DFT results

| formula | symmetry | system | method | cell volume per atom [Å3/atom] | expt. |
|---|---|---|---|---|---|
| Ni3Al4 | C2/m, #12 | - | LDA | 13.5 | - |
| Sr2MnS3O9 | P-1, #2 | - | PBE+U | 15.6 | - |
| Mo3Al5 | Pmmm, #47 | - | GGA-PBEsol | 14.9 | - |
| cubic BaTiO3 | - | pressure: 4 GPa, initial space group: Imma | rigid-ion Morse (force field) | 12.5 | BaTiO3 (Pm-3m) at ambient pressure: volume = 13.61 Å³/atom (diffraction) |